Calculated properties

[PBEsol] wurtzite indium(III) phosphide: hole eff. mass (directional harmonic avg.) = 0.142 m₀ [observed: InP (P63mc): hole mass 0.25 m_e (nanostructure, in the basal plane, magneto-photoluminescence up to 29 T)]
[r2SCAN] D019 Ti3Ga (P63/mmc), +1.5% uniaxial strain along [11-20], other dimensions held: mean nearest-neighbor separation = 2.794 Å, shortest Ti nearest-neighbour distance = 2.789 Å, maximum distance from Ti to its first-shell neighbors = 2.980 Å
[PBEsol] Mo2S3Te (Ima2), on the lattice of Sn2S3Te: near-Fermi-level density of states (DOS, window half-width ≈ 0.4 eV) = 0.760 states/eV per atom, DOS spin polarization near EF = -0.06 %, maximum local spin moment = 0.373 Bohr magnetons
[SevenNet-l3i5 (machine-learned potential)] TaRu2Ag (Fm-3m): formation energy per atom = 0.01 eV per atom
[Stillinger-Weber (force field)] CdZnS2 (P3m1), uniaxial strain ε = -1.2% along [1-100]: cell volume per atom = 22.0 Å³ per atom
[LDA] GaVTe4 (P-6m2): near-Fermi-level density of states (DOS, window half-width ≈ 0.2 eV) = 0.902 states/eV per atom, DOS spin polarization near EF = -17.20 %, maximum local spin moment = 0.420 Bohr magnetons
[PET-OMat-S+D3(BJ) (machine-learned potential)] In2PAs (Cm): Debye temperature from elastic constants = 257.9 K
[PBE] Fe3GaO6 (R3), +1% biaxial strain parallel to (0001), zero out-of-plane strain: magnetic moment = 0.50 μB per atom